Simulation summary

When γ-CuI(110) surface (8.4 Å thin film) is calculated with BLYP, the ionisation energy is 4.46 eV. As measured, CuI (F-43m) has an ionisation energy of 6 eV (photoemission threshold).
We ran TASK on a Ga(Zn) center (site 1 of 3) in CdZn5Se6 (C222) (on 1 of 10 sublattice sites) and found that its theoretical maximum gap around the Fermi energy is 2.055 eV and its theoretical occupied-unoccupied gap is 0.000 eV. Experiment gives undoped CdZn5Se6 (alloy, F-43m) a band gap of 2.43 eV (295 K, free-exciton photoluminescence).